First-principles data

- tetragonal BaAu2AlSn [P4/nmm], pressure: 1 GPa: r²SCAN volume 24.2 Å³ per atom
- Pb3Mg3SSe5 [P3m1]: PET-OMat-S (machine-learned potential) elastic constant C44 36.50 GPa, Poisson's ratio (Hill average) 0.269, longitudinal speed of sound in a polycrystal 3.840 km/s, transverse speed of sound in a polycrystal 2.159 km/s, elastic Debye temperature 245.3 K
- trigonal MgCo2F6 [P-31m]: mTASK largest spin moment on one atom 2.833 μB
- orthorhombic Al2PSb [Pmc21]: GGA-PBEsol volume 24.4 Å³ per atom
- orthorhombic MnFe14Al [Cmmm]: GGA-PBEsol net magnetic moment 1.88 μB per atom
- monoclinic Pb5ZnSe6 [C2/m], uniaxial [001] strain of +3%: r²SCAN mean electron effective mass 0.19 electron masses
- monoclinic C5H13Cl3N2Mn [P21]: rVV10 net magnetic moment 0.21 μB per atom
- tetragonal LiZrPdIn [P4/nmm]: HSE (remark: doubtful: it includes the strain energy of another functional's geometry) formation energy -0.50 eV per atom
- monoclinic Sn3Ge7Si2 [Cm]: r²SCAN formation energy 0.10 eV per atom
- trigonal Ga2Al4Sb5P [P3m1]: GGA-PBEsol volume 27.5 Å³ per atom
- hexagonal La2S2HF [P-6m2], keeping the La2Se2HF lattice: r²SCAN elastic Debye temperature 333.7 K
- monoclinic GaBiS [C2/m], +1% biaxial strain parallel to (100): HSE06+D3 computed smallest direct gap 0.824 eV, energy relative to the unstrained cell 0.776 meV/atom, mean in-plane stress, positive in tension 0.515 GPa
- Fe8Co3Pt2Ni3 [Amm2]: GGA-PBEsol volume 11.5 Å³ per atom
- body-centered cubic niobium, uniaxial [001] strain of -3%: GGA-PBEsol computed band gap 0.00 eV [observed: unstrained Nb (Im-3m): band gap 0 eV (a metal, no gap)]
- hexagonal vanadium monoselenide [P63/mmc], +1% biaxial strain parallel to (0001): PBEsol+DMFT (remark: not the ground state) largest lasting moment of a d shell in the paramagnet 2.952 μB, largest instantaneous moment of a d shell 3.099 μB
- VPtAl [P63/mmc], spins alternating (0001) planes: r²SCAN computed band gap 0.00 eV
- orthorhombic molybdenum diarsenide [Cmc21], +1% biaxial strain parallel to (001): GGA-PBEsol volume 16.9 Å³ per atom [observed: unstrained MoAs2 (C2): volume 16.77 Å³/atom (diffraction)]
- cubic YAuPd4 [F-43m]: HSE (remark: doubtful) density of states within about 0.2 eV of the Fermi level 0.436 states/eV per atom
- orthorhombic WSnO4, shear strain of +1.2% between the [010] and [001] directions: MACE-MPA-0+D3(BJ) (machine-learned potential) energy relative to the unstrained cell 0.259 meV/atom, shear stress 0.484 GPa
- tetragonal CeIrAl4Sn2 [P4/mmm]: DFT-LDA computed band gap 0.00 eV
- tetragonal LaMnGe [P4/nmm], uniaxial [001] strain of -2%: r2SCAN+SOC net magnetic moment 1.11 μB per atom
- Zr4HfMoN6 [C2/m]: HSE density of states within about 0.4 eV of the Fermi level 0.225 states/eV per atom
- Cd3Sn2Se2Te3 [C2/m], +1.5% biaxial strain in the (001) plane, other dimensions held: r²SCAN mean distance to the nearest neighbour 2.866 Å, shortest distance from Cd to its first shell of neighbours 2.816 Å, longest distance from Cd to its first shell of neighbours 3.181 Å
- 2H-tungsten ditelluride [P63/mmc], pressure: 2 GPa: TM (remark: doubtful) hole mass (harmonic mean over directions) 1.180 m_e